Calculations on NaTaN2 (R-3m, rhombohedral) with HSE06 yield a high-frequency dielectric constant of 7.02, a refractive index n of 2.65, an optical anisotropy Δn of 0.965, a reflectivity below the band gap of 0.204 and a high-frequency polarizability α_∞ of 7.58 Å³ per formula unit. Calculations on Ba3Al10TiO20 (C2/m, monoclinic) (temp. 300 K) with r2SCAN yield a 50% quantile of the κ_L-weighted phonon frequency distribution of 53 cm^-1 and a 90% quantile of the κ_L-weighted phonon frequency distribution of 313 cm^-1. With HSE06, we obtain for holes in SmN (Fm-3m, cubic) a peak relaxation-time-normalized power factor at 300 K of 24 ×10¹⁰ W/(m K² s), a peak relaxation-time-normalized power factor at 600 K of 84 ×10¹⁰ W/(m K² s) and a peak relaxation-time-normalized power factor at 900 K of 160 ×10¹⁰ W/(m K² s). With r2SCAN+U+rVV10, we obtain for β-Ni(OH)2 an atomic volume of 7.6 Å3/atom. Measurements on Ni(OH)2 (P-3m1) find a volume of 7.80 Å³/atom (293 K, diffraction). Calculations on RbBi(SCN)4 (P21212, orthorhombic) with r2SCAN yield a stiffness matrix element C44 of 6.3 GPa, a stiffness matrix element C55 of 7.3 GPa and a stiffness matrix element C66 of 10.5 GPa. With r2SCAN, we obtain for the Zr 3d core level of Zr5Ge4 (P41212, tetragonal) (reference: zirconium, in space group 194) a Fermi-referenced E_B of 178.84 eV, a core-level shift of 0.04 eV, a core-level binding energy shift due to initial-state effects of -0.02 eV and a final-state relaxation component of ΔBE of 0.06 eV. Calculations on Ta3Co3C (Fd-3m, cubic) with r2SCAN (remark: In frozen waves, with the same functional and other k-points, the mode nearest to the one at 104i cm⁻¹ lies at 90i, so that frequency is doubtful) yield a K_0 of 209 GPa. Calculations on Ca3InP3 (Pnma, orthorhombic) with r2SCAN + SOC yield an undoped conductivity σ divided by scattering time τ at 600 K of 1.5e-05 ×10¹⁸ per Ω m s and an undoped conductivity σ divided by scattering time τ at 900 K of 0.0020 ×10¹⁸ per Ω m s. Calculations on wurtzite BeSe (P63mc) (at 600 K) with r2SCAN yield an a-axis lattice thermal conductivity of 41 W m⁻¹ K⁻¹, a lattice contribution to the b-axis thermal conductivity of 41 W m⁻¹ K⁻¹ and a c-axis phonon thermal conductivity k_ph of 41 W m⁻¹ K⁻¹. Calculations on electrons in Zn3P2S8 (P-4n2, tetragonal) with r2SCAN + SOC yield a Seebeck coefficient S at T = 600 K and doping concentration 1e+18 cm⁻³ of -615 μV K⁻¹, a Seebeck coefficient S at T = 600 K and doping concentration 1e+19 cm⁻³ of -418 μV K⁻¹, a Seebeck coefficient S at T = 600 K and doping concentration 1e+20 cm⁻³ of -224 μV K⁻¹ and a Seebeck coefficient S at T = 600 K and doping concentration 1e+21 cm⁻³ of -67 μV K⁻¹. Calculations on Sc4GeTe4 (C2/m, monoclinic) with r2SCAN+rVV10 yield an arithmetic mean of the phonon frequencies of 148 cm^-1, an equivalent Debye temperature for the first phonon frequency moment of 284 K, a largest phonon band gap of 0 cm^-1, a zero-point vibrational energy (ZPVE) of 27.5 meV atom⁻¹ and a specific heat capacity at constant volume c_V (T = 298 K) of 0.280 J g⁻¹ K⁻¹. Calculations on AsOF3 (P1, triclinic) with r2SCAN and r2SCAN+rVV10 (remark: signs depend on the cell's orientation) yield a r11 (electronic contribution) of -1.75 pm/V, a r22 (electronic contribution) of 0.33 pm/V, a r51 (electronic contribution) of -0.19 pm/V, a r33 (electronic contribution) of -0.15 pm/V, a r31 (electronic contribution) of 0.38 pm/V and a r13 (electronic contribution) of -0.15 pm/V.